Calculated properties

ordered InSe0.5S0.5(100) [Pmn21, orthorhombic] (8.2 Å thick film) was studied in HSE06@PBE, where its calculated smallest valence-to-conduction band gap at the same k-point equals 2.044 eV.

Within r2SCAN, lanthanum lutetium oxide(11-20) [P3m1, trigonal] (7.5 Å thick film) is found to have a calculated smallest valence-to-conduction band gap at the same k-point of 3.608 eV. In the lab, bulk LaLuO3 (perovskite, Pnma) shows an optical gap of 5.6 eV.

Within r2SCAN+D3(BJ), Al5PAs3Sb(010) [Cm, monoclinic] (6.1 Å thick film) is found to have a calculated smallest valence-to-conduction band gap at the same k-point of 0.637 eV.

Within r2SCAN, fluorite cadmium fluoride(111) (9.3 Å thick film) is found to have a calculated smallest valence-to-conduction band gap at the same k-point of 4.171 eV. Measurements on bulk CdF2 (Fm-3m) find a smallest direct gap of 8.4 eV.

Within HSE06@PBE, β-silicon nitride(0001) (7.2 Å thick film) is found to have a calculated smallest valence-to-conduction band gap at the same k-point of 3.321 eV. Experiment gives bulk Si3N4 (Fd-3m) a band gap of 4.85 eV (powder, soft X-ray emission and absorption).

Within HSE06@PBE, a 2D sheet of beta-gallium selenide [P63/mmc, hexagonal] (3 layers thick) is found to have a calculated smallest valence-to-conduction band gap at the same k-point of 2.017 eV. Experiment gives bulk GaSe (P63/mmc) a smallest direct gap of 1.97 eV (powder, diffuse reflectance).

Within HSE06@PBE, a sheet of HfSSe [Cm] (1 layer) is found to have a calculated smallest valence-to-conduction band gap at the same k-point of 1.709 eV.

Within HSEsol, a 2D sheet of ε-indium monoselenide (1-layer) is found to have a calculated smallest valence-to-conduction band gap at the same k-point of 2.478 eV. Experiment gives InSe (P-6m2) an optical gap of 1.9 eV (film, 2 layers, 300 K, photoluminescence).

Within HSE06@PBE, ordered Sn0.5Ge0.5O2 [P21/c, monoclinic] is found to have a calculated smallest valence-to-conduction band gap at the same k-point of 2.438 eV.

MgZnHgTe3(100) [Imm2, orthorhombic] (6.7 Å thick film) was studied in PBEsol, where its calculated smallest valence-to-conduction band gap at the same k-point equals 1.284 eV.

Within PBEsol, rock-salt strontium telluride(110) (11.7 Å thick film) is found to have a calculated smallest valence-to-conduction band gap at the same k-point of 1.355 eV. Experiment gives bulk SrTe (Fm-3m) a smallest direct gap of 3.6 eV (optical spectroscopy).

The (100) surface of In3P2As [Imm2] (4.2 Å film) was studied in PBE0, where its calculated smallest valence-to-conduction band gap at the same k-point equals 3.125 eV.